Calculated properties

TiPdAu (space group No. 107), (110) biaxial strain, ε = -1.5% by PBEsol => atomic volume 15.3 Å³/atom
MgZn2SSe2 (space group No. 119), (100) biaxial strain, ε = +3% by PBEsol => atomic volume 23.3 Å³/atom
Ga2AlNP2 (space group No. 119), (001) biaxial strain, ε = -3.6% by PET-OMAD-S (machine-learned potential) => atomic volume 16.3 Å³/atom
Ru2N (space group No. 194) by HSEsol => atomic volume 10.5 Å³/atom
TiNbNi (space group No. 107) by r2SCAN => atomic volume 15.1 Å³/atom
FeAuF6 (space group No. 148) by MACE-MPA-0 (machine-learned potential) => atomic volume 15.3 Å³/atom
In2Te5 (space group No. 87) by PBEsol => atomic volume 33.2 Å³/atom; vs measured: In2Te5 (C2/c): volume = 35.19 Å³/atom (diffraction)
ZrPtCuAl (space group No. 216) by EAM (force field) => atomic volume 16.8 Å³/atom